Computed values

Formula	Space group	Case	Theory	Remark	Result	measured
Mo3Ag	Pm-3m, #221	-	DFT-PBEsol	-	K0 245 GPa	-
rock-salt rubidium bromide	-	-	DFT-PBEsol	-	computed band gap 4.2 eV	band gap = 7.4 eV (rocksalt)
B2 ZrRu	Pm-3m, #221	-1.5% biaxial strain in the (001) plane	DFT (r2SCAN)	doubtful	⟨vF⟩ 6.821 10⁵ m/s	-
B1 lithium chloride	-	-	HSE06@PBE	-	computed band gap 7.9 eV	band gap = 9.4 eV
Heusler HfPd2Al	-	-	PET-OMAD-S (machine-learned potential)	-	K0 158 GPa	-
boron monophosphide	P6_3/mmc, #194	-	DFT-PBEsol	-	average volume per atom 10 Å^3/atom	BP (F-43m): volume = 11.77 Å³/atom (diffraction)
rock-salt barium sulphide	Fm-3m, #225	-	optB88-vdW	-	me* 0.43 m0	-
half-Heusler HfNiSi	-	at 2 GPa	DFT-PBE	-	lowest optical-branch frequency at the BZ center (negative for an imaginary mode) 240.7 1/cm	-
rock-salt ScS	Fm-3m	at 7.5 GPa	DFT-PBEsol	-	average volume per atom 16 Å^3/atom	ScS (Fm-3m) at ambient pressure: volume = 17.23 Å³/atom (diffraction)
Ag	Fm-3m	at 3 GPa	DFT (r2SCAN)	-	electronic density of states near the Fermi level (within about 0.2 eV) 0.254 states/eV per atom; ⟨vF⟩ 14.79 10⁵ m/s	-
cooperite (platinum monosulfide)	-	-1.5% biaxial strain in the (001) plane	DFT (r2SCAN)	-	perpendicular strain ε⊥ along the (001) normal 1.216 %	-
Nb4Al2CN	P-3m1, #164	-	DFT (r2SCAN)	-	electronic density of states near the Fermi level (within about 0.2 eV) 0.309 states/eV per atom; polycrystalline shear modulus in the Voigt-Reuss-Hill approximation 118.3 GPa; isotropic Young's modulus in the Voigt–Reuss–Hill (VRH) scheme 295.7 GPa; elastic stiffness coefficient c11 330.4 GPa; elastic stiffness coefficient c12 127.8 GPa; elastic stiffness coefficient c13 130.3 GPa	-
ZnCdSe2	Cm, #8	-	DFT-PBE	-	mixing energy relative to CdSe and ZnSe in the P63mc structure 16.60 meV per atom	-
Y3ZrB8	P6/mmm, #191	-	DFT-PBE	-	formation energy from the elements -0.7 eV/atom	-
GaAl2N3	I4/mmm, #139	-	revTPSS	-	average volume per atom 9 Å^3/atom	-
HfNiGe	F-43m, #216	-	DFT-PBE	without LO-TO splitting	highest optical phonon frequency at Γ 237 1/cm	-
MgZnTe2	P-4m2	-0.5% biaxial strain in the (001) plane	hybrid DFT (HSE06)	-	computed minimum vertical band gap 2.501 eV	-
KYS2	R-3m, #166	-	WC	-	K0 47 GPa	-
zinc(II) selenide	-	at 1 GPa	GLLB-SC	-	computed band gap 2.5 eV	ZnSe (F-43m) at ambient pressure: band gap = 2.69 eV (bulk, UV-Vis absorption)
GaBPSb	P3m1, #156	+4.5% biaxial strain in the (0001) plane, other dimensions held	DFT-PBEsol	doubtful	mean biaxial stress (tension positive) 8.616 GPa	-
rock-salt rubidium chloride	Fm-3m, #225	-	DFT-PBE	-	K0 14 GPa	bulk modulus = 15.6 GPa (NaCl structure, 298 K, adiabatic)
Ca3MgO4	Pm-3m, #221	-	DFT-PBEsol	-	average volume per atom 13 Å^3/atom	-
TiMoN2	P6_3/mmc, #194	-	PET-OMat-S (machine-learned potential)	-	lowest optical-branch frequency at the BZ center (negative for an imaginary mode) 121.1 1/cm	-
epsilon-TiH2	I4/mmm	at 6 GPa	DFT-PBEsol	-	relative volume change -3.690 %	-